1. CrTi6C4Zr (P-6m2): PET-OMat-S (machine-learned potential) c44 37.10 GPa, Hill-averaged Poisson ratio 0.367, polycrystalline longitudinal sound velocity 6.455 km s⁻¹, polycrystalline shear wave velocity 2.955 km s⁻¹, Debye temperature from elastic wave velocities 421.8 K
2. KCuCl2 (P4/mmm): SevenNet-l3i5 (machine-learned potential) c44 8.75 GPa, Hill-averaged Poisson ratio 0.305, polycrystalline longitudinal sound velocity 3.815 km s⁻¹, polycrystalline shear wave velocity 2.020 km s⁻¹, Debye temperature from elastic wave velocities 232.5 K
3. In5GaSe5S (P3m1): SevenNet-l3i5+D3(BJ) (machine-learned potential) c44 7.08 GPa
4. Ga3As2Sb (P3m1): DFT (r2SCAN) c44 36.73 GPa, Hill-averaged Poisson ratio 0.237, calculated Vickers hardness (empirical relation) 6.123 GPa, polycrystalline longitudinal sound velocity 4.683 km s⁻¹, polycrystalline shear wave velocity 2.748 km s⁻¹, Debye temperature from elastic wave velocities 311.1 K
5. wurtzite InAs (P63mc): GFN1-xTB (tight binding) c44 11.39 GPa, Hill-averaged Poisson ratio 0.376, calculated Vickers hardness (empirical relation) 2.168 GPa, polycrystalline longitudinal sound velocity 3.586 km s⁻¹, polycrystalline shear wave velocity 1.600 km s⁻¹, Debye temperature from elastic wave velocities 176.8 K [measured: InAs (F-43m): Poisson's ratio = 0.28 (polycrystal), longitudinal speed of sound = 4.28 km/s, transverse speed of sound = 2.35 km/s; InAs (sphalerite, F-43m): Debye temperature = 249 K (0 K); InAs (zinc blende, F-43m): microindentation hardness = 330 kgf/mm² (20 g load, PMT-3 microhardness tester)]
6. AlMoC (P31m): PET-MAD-S 1.6 (machine-learned potential) c44 83.62 GPa
7. MgZr11Si8 (P4/m): PET-OMat-S (machine-learned potential) c44 99.54 GPa
8. ordered HgS0.5Se0.5 (P3m1): PBEsol+D3 (remark: doubtful) c44 8.55 GPa, Hill-averaged Poisson ratio 0.436, polycrystalline longitudinal sound velocity 3.001 km s⁻¹, polycrystalline shear wave velocity 1.010 km s⁻¹, Debye temperature from elastic wave velocities 114.2 K
9. face-centered cubic Rh: DFT (PBEsol) c44 211.9 GPa, Hill-averaged Poisson ratio 0.255, polycrystalline longitudinal sound velocity 6.462 km s⁻¹, polycrystalline shear wave velocity 3.706 km s⁻¹, Debye temperature from elastic wave velocities 515.4 K [measured: C44 = 184 GPa (fcc, 300 K), Poisson's ratio = 0.27, longitudinal speed of sound = 6194 m/s (fcc), transverse speed of sound = 3470 m/s, Debye temperature = 480 K (low-temperature value)]
10. CuZn2O3 (P3m1): SevenNet-0 (machine-learned potential) c44 25.48 GPa
11. WMoAl10 (P312): PET-MAD-S 1.6 (machine-learned potential) c44 93.19 GPa
12. wurtzite InN: PBEsol+D3 (remark: doubtful) c44 45.79 GPa, Hill-averaged Poisson ratio 0.337, calculated Vickers hardness (empirical relation) 7.820 GPa, polycrystalline longitudinal sound velocity 5.476 km s⁻¹, polycrystalline shear wave velocity 2.714 km s⁻¹, Debye temperature from elastic wave velocities 366.0 K [measured: Knoop hardness = 1140 kgf/mm² (wurtzite), Debye temperature = 660 K (wurtzite, calorimetric, calorimetry); InN (P63mc): C44 = 55 GPa (film, grazing-incidence inelastic x-ray scattering)]
13. Al2AsBi (P3m1): DFT (r2SCAN) c44 25.73 GPa, Hill-averaged Poisson ratio 0.262, polycrystalline longitudinal sound velocity 4.356 km s⁻¹, polycrystalline shear wave velocity 2.475 km s⁻¹, Debye temperature from elastic wave velocities 272.3 K
14. rock-salt HfN (Fm-3m): RPBE c44 113.0 GPa, Hill-averaged Poisson ratio 0.258, polycrystalline longitudinal sound velocity 5.821 km s⁻¹, polycrystalline shear wave velocity 3.324 km s⁻¹, Debye temperature from elastic wave velocities 482.3 K [measured: C44 = 150 GPa (rock salt), Poisson's ratio = 0.25 (cubic), Debye temperature = 421 K (B1, calorimetric, computed per mole of metal atoms only, low-temperature specific heat)]
15. ScBiRu2O6 (R3): MACE-MPA-0 (machine-learned potential) c44 51.47 GPa, Hill-averaged Poisson ratio 0.399, polycrystalline longitudinal sound velocity 5.455 km s⁻¹, polycrystalline shear wave velocity 2.241 km s⁻¹, Debye temperature from elastic wave velocities 326.9 K
16. Ca2ZrPbO6 (P4/mmm): MACE-MPA-0+D3(BJ) (machine-learned potential) c44 45.55 GPa, Hill-averaged Poisson ratio 0.304, polycrystalline longitudinal sound velocity 6.572 km s⁻¹, polycrystalline shear wave velocity 3.486 km s⁻¹, Debye temperature from elastic wave velocities 474.5 K